{"formula": "hexagonal CsVCl3", "sg": "P63/mmc", "experiment": "volume 27.28 Å³/atom (diffraction)", "xc": "hybrid DFT (HSE06)", "remark": "not the ground state", "mean atomic volume [Å³ per atom]": 29.4}
{"formula": "GaRh2Mn", "sg": "Fm-3m", "case": "(110) surface plane, film 10.6 angstroms in thickness", "xc": "HISS", "computed bandgap energy [eV]": 0.00}
{"formula": "PtFe8", "sg": "I4/mmm", "case": "(100) surface plane, film 17.1 angstroms in thickness", "xc": "vdW-DF2", "E_vac − EF [eV]": 4.49}
{"formula": "VZrSb", "sg": "I4/mmm", "xc": "DFT (r2SCAN)", "lattice constant a [Å]": 4.028, "c-axis length [Å]": 14.43, "calculated density [g cm⁻³]": 7.488, "mean NN distance [Å]": 2.801, "shortest interatomic distance d_min [Å]": 2.756}
{"formula": "Hf2TiS4Se2", "sg": "P-3m1", "xc": "vdW-DF2", "ΔEf [eV/atom]": -1.51}
{"formula": "PdPS (palladium phosphide sulfide)", "sg": "Pbcn", "case": "nanosheet, thickness of 2 layers", "experiment": "bulk PdPS (Pbcn): optical gap 1.38 eV (single crystal, 298 K, optical transmission)", "xc": "HISS", "computed bandgap energy [eV]": 2.64}
{"formula": "MoVTa", "sg": "P4/nmm", "case": "(100) surface plane, film 7.8 angstroms in thickness", "xc": "DFT (r2SCAN)", "D(E) averaged from about 0.2 eV below to about 0.2 eV above EF [states/eV per atom]": 0.838}
{"formula": "Mn2ZnC", "sg": "R-3m", "case": "(11-20) surface, 4.2 Å film", "xc": "HISS", "computed bandgap energy [eV]": 0.00}
{"formula": "Mo2TiHf5N8", "sg": "P2/m", "xc": "SOGGA", "ΔEf [eV/atom]": -1.56}
{"formula": "Ga2HgSe3Te", "sg": "P1", "case": "In_Hg center, 1 in every 5 substituted", "xc": "DFT (r2SCAN)", "substitution energy E_sub [eV]": 0.13}
{"formula": "Ti2FeLiO6", "sg": "R3", "xc": "DFT-PBEsol", "remark": "not the ground state", "mean atomic volume [Å³ per atom]": 10.0}
{"formula": "TaGaSrO5", "sg": "C2/c", "case": "(110) surface plane, film 10.4 angstroms in thickness", "xc": "DFT (r2SCAN)", "conduction band minimum below the vacuum level [eV]": 1.85}